BaNb3O6 (R3m): calculated and measured properties

Volume. Calculations give 12.83 Å³/atom with PBE, 12.15 Å³/atom with PBEsol, 12.99 Å³/atom with PET-OMat-S (machine-learned potential) and 12.42 Å³/atom with r2SCAN. Experiment gives 13.19 Å³/atom (diffraction).

Lattice constant a. Calculations give 12.15 Å with PBEsol. Measurements give 11.433 Å (diffraction).

Lattice constant c. Calculations give 2.854 Å with PBEsol. Experiment gives 3.495 Å (diffraction).